- CdZn2Se3 [Cc]: an independent-particle absorption spectrum (r²SCAN, shifted to HSE06's gap) optical absorption edge taken at α = 1 μm⁻¹ 2.10 eV, long-wavelength birefringence in the independent-particle approximation 0.012, polarization anisotropy of the absorption onset 0.02 eV, zero-frequency IPA refractive index n(0) 2.47, ion-clamped dielectric constant within the independent-particle approximation (IPA) 6.12, photovoltaic efficiency limit for an absorber thickness of 50 nm 7.6 %
- orthorhombic Al₉Co₃Y₂ (310) surface [Cmcm], treated as non-magnetic: DFT (r2SCAN) surface energy 1.70 J m-2
- WSeS [P-3m1]: hybrid DFT (HSE06) calculated bandgap energy 1.41 eV [experimental value: WSeS (P3m1): optical gap = 1.9 eV (film, 1 layer, 0 K, photoluminescence)]
- tetragonal InMoZr₂ [P4/mmm]: DFT (r2SCAN) cell volume per atom 20.4 Å³/atom
- orthorhombic Al₃Tm₂ [Fdd2]: DFT (r2SCAN) cell volume per atom 21.5 Å³/atom
- rhombohedral Cd₂O₄Si [R3̄]: hybrid DFT (HSE06) calculated bandgap energy 3.45 eV
- monoclinic Ag₃Pd₆Te [P2₁/m]: Boltzmann equation in r²SCAN (remark: without scattering by electrons; metallic, and in good metals electrons carry most of the heat; the lattice part leaves out scattering by electrons, so may be too high) anisotropy factor κ_lat(max)/κ_lat(min) at T = 300 K from the BTE with the r2SCAN meta-GGA 1.40, 300 K lattice thermal conductivity (LTC) in the lowest-κ direction from r2SCAN Boltzmann transport calculations 1.15 W m⁻¹ K⁻¹, mean phonon thermal conductivity at 300 K calculated with the r2SCAN functional 1.41 W m⁻¹ K⁻¹
- monoclinic Gd₂O₅Zr [P2₁/c]: DFT (r2SCAN) (remark: the magnetic order is undecided) maximum local moment m_max 6.84 Bohr magnetons, spontaneous magnetization 0.00 T, energy by which FM order is favored over the best competing order -2 meV per magnetic atom
- ScCo2B2 [I4/mmm]: DFT (r2SCAN) net spin moment 0.00 μ_B/atom
- cubic Co₄MgZn [F4̄3m]: DFT (r2SCAN) maximum local moment m_max 1.86 Bohr magnetons, spontaneous magnetization 1.02 T, abs(P(E_F)) 60 %, energy by which FM order is favored over the best competing order 107 meV per magnetic atom
- tetragonal As₂ScTi₂Zr [I4mm]: r²SCAN, from the optical spectrum Drude plasma frequency 2.23 eV
- tetragonal AuCu₂Sb₈Y₄ [P4̄m2]: r²SCAN+rVV10 cell volume per atom 24.2 Å³/atom
- orthorhombic S₃Sb₂ [Pnma]: r²SCAN+rVV10 κ_L along the highest-κ direction at 300 K (r2SCAN, BTE) 2.65 W m⁻¹ K⁻¹
- orthorhombic HgPd₃Sr₄ [Pmm2]: DFT (r2SCAN) net spin moment 0.00 μ_B/atom
- YScAl2C2O2 [R-3m], (01-12) surface: DFT (r2SCAN) surface energy 1.38 J m-2
- monoclinic STaTe [P2₁/m]: Ziman's formula (on r²SCAN's electron-phonon coupling, with PBEsol's spin-orbit correction) temperature coefficient of resistivity (TCR) due to electron-phonon scattering at 300 K 0.352 % per K
- Ho2RuIr3 [P63/mmc]: DFT (r2SCAN) volumetric mass density 15.91 g/cm^3, formation energy ΔE_cp relative to the most competing phases -17 meV/atom, total DOS at the Fermi energy 0.74 per eV per atom
- tetragonal Ge₄Zr₅ [P4₁2₁2]: r²SCAN, harmonic upper limit of the r2SCAN phonon spectrum 280 cm^-1, r2SCAN frequency of the softest cell-doubling mode (imaginary shown as negative) 38 cm^-1, high-to-low edge ratio of the lowest-lying vibrational band gap at the r2SCAN level (1 if no gap opens) 1, harmonic vibrational heat capacity per unit volume at 298 K calculated with r2SCAN 2.013 MJ/(m³·K)
- triclinic Br₂PdTe [P1̄], temperature: 300: Boltzmann equation in the hybrid HSE06+D3 average κ_L at 300 K (HSE06, BTE) 1.72 W m⁻¹ K⁻¹, min. principal κ_L (300 K, BTE, HSE06) 0.95 W m⁻¹ K⁻¹, ratio of largest to smallest principal lattice thermal conductivity at 300 K from the phonon Boltzmann equation at the HSE06 level 3.23, average phonon broadening relative to mode frequency at 300 K from the BTE with the HSE06 hybrid functional 1.80 %, HSE06 BTE fraction of phonon thermal conductivity arising from intermode tunneling at 300 K 5.00 %
- orthorhombic SeSi [Pnma]: HSE06 with spin-orbit coupling minimum direct gap minus fundamental gap from HSE06 with spin-orbit coupling 0.33 eV, SOC-induced band gap narrowing (HSE06) 0.01 eV
- AgZn3V4O12 [R-3]: r²SCAN+U (remark: the magnetic order is undecided) net spin moment 0.15 μ_B/atom
- Zr4AuIn3 [P4/mmm]: Ziman's formula (on r²SCAN's electron-phonon coupling, with PBEsol's spin-orbit correction) d ln ρ_e-ph/dT at T = 300 K (r2SCAN, SOC-corrected where applicable) 0.352 % per K
- trigonal AlSi₂Tb (0001) surface [P3̄m1]: DFT (r2SCAN) surface energy 0.80 J m-2
- tetragonal Li₄O₅Re [I4/m]: DFT (r2SCAN) lowest principal plasma energy 0.17 eV, ratio of the two largest principal plasma energies (smaller/larger) 0.05, solar-weighted absorptance of a planar surface 73 %, T_vis (daylight, 10 nm thick film) 94 %, plasmonic FOM (−Re ε/Im ε) at 633 nm 0.00, reflectance R at λ = 633 nm 13 %